First-principles data

In experiments on SbNa3 (P63/mmc), the formation enthalpy is -219.5 kJ/mol, or -0.5687 eV/atom (298 K). When cubic SbNa3 (Fm-3m) is calculated with PBE, the E_f is -0.42 eV per atom.

When unstrained AgO (I41/a) is measured, the volume is 13.31 Å³/atom (diffraction). We ran PET-OMAD-S+D3(BJ) (machine-learned potential) on tetragonal silver monoxide ((100) biaxial strain, ε = -1.5%) and found that its volume is 12.6 Å³/atom.

When SnSi₃Ge₄ (No. 25) (-4.5% biaxial strain parallel to (001), zero out-of-plane strain) is calculated with SCAN (remark: doubtful: the gap is so narrow that the bands may be crossed or inverted), the calculated bandgap energy is 0.03 eV.

We ran PBEsol on TiMoRu₂ (No. 123) and found that its minimum optical phonon frequency ω_min at the Γ point (imaginary modes negative) is 133.9 cm-1.

We ran PBE on Zn₂SnGeO₆ (No. 146) ((0001) biaxial strain, ε = +2%) and found that its strain energy per atom is 9.692 meV atom⁻¹ and its mean biaxial stress (tension positive) is 7.038 GPa.

We ran LDA on Y₂ScInN₄ (No. 10) and found that its orientationally averaged effective hole mass (harmonic average) is 0.387 m0.

In experiments on CO2 (Pa-3), the bulk modulus is 8 GPa (from measured speeds of sound). We ran PBE on α-cristobalite-like CO2 (P41212) and found that its bulk modulus K is 126 GPa.

We ran PBE on Ta₃Mo₃C₄ (No. 156) and found that its E_f is -0.31 eV per atom.